DFT results

ordered In<sub>0.25</sub>Al<sub>0.75</sub>N in P3m1 was studied in PBE0, where its calculated minimum direct band gap equals 3.305 eV. Within PBEsol, rock-salt lithium iodide (under uniaxial strain of +2% in the [001] direction, other dimensions fixed) is found to have an energy difference ΔE with respect to the unstrained lattice of 1.146 meV per atom and a σ (uniaxial, tension positive) of 0.771 GPa. Within PBEsol, magnesite (MgCO3) in R-3c is found to have a ρ of 3.016 g/cm3, an average nearest-neighbour interatomic distance of 1.454 angstrom, a cell length a of 4.648 angstrom, a lattice parameter c of 14.88 angstrom and a mean nearest-neighbour (NN) distance of magnesium for a coordination number of 6 of 2.098 angstrom. Experiment gives it a density of 3.04 g/cm³ (magnesite) and a = 4.633, c = 15.016 Å (diffraction). Within PBEsol, gallium(III) nitride is found to have a bulk modulus K of 188 GPa. Experiment gives GaN (P63mc) a bulk modulus of 204 GPa (wurtzite). ZrSiC2 in R3m was studied in LDA, where its m<sub>e</sub>* equals 0.48 m_0. YScGaN3 in P3m1 (on the lattice of YScInN3) was studied in PBE0, where its calculated minimum direct band gap equals 3.694 eV. Within PET-OMAD-S (machine-learned potential), HT-LCO ((0001)-plane biaxial strain: +1.5%) is found to have a lowest ω<sub>opt</sub>(Γ) (< 0 if imaginary) of 234.7 cm^-1, an orientation-averaged phonon thermal conductivity at 300 K of 21.15 W m⁻¹ K⁻¹, a phonon thermal conductivity perpendicular to the c-axis at 300 K of 28.66 W m⁻¹ K⁻¹, a lattice thermal conductivity parallel to c (300 K) of 6.135 W m⁻¹ K⁻¹ and a mean κ<sub>lat</sub> of the monoisotopic crystal at T = 300 K of 21.50 W m⁻¹ K⁻¹. Measurements on unstrained LiCoO2 (R-3m) find a thermal conductivity of 4 W/(m K) (polycrystal, 280 K, steady-state). delafossite AgInO2 in R-3m (+4.5% biaxial strain in the (0001) plane) was studied in PBEsol, where its C33 equals 263.2 GPa, its C44 equals 13.67 GPa, its energy difference ΔE with respect to the unstrained lattice equals 31.16 meV per atom, its average in-plane stress (tensile positive) equals 7.444 GPa, its Poisson's ratio from the Hill-averaged bulk and shear moduli equals 0.363 and its v<sub>L</sub> (polycrystal) equals 4.499 km s⁻¹.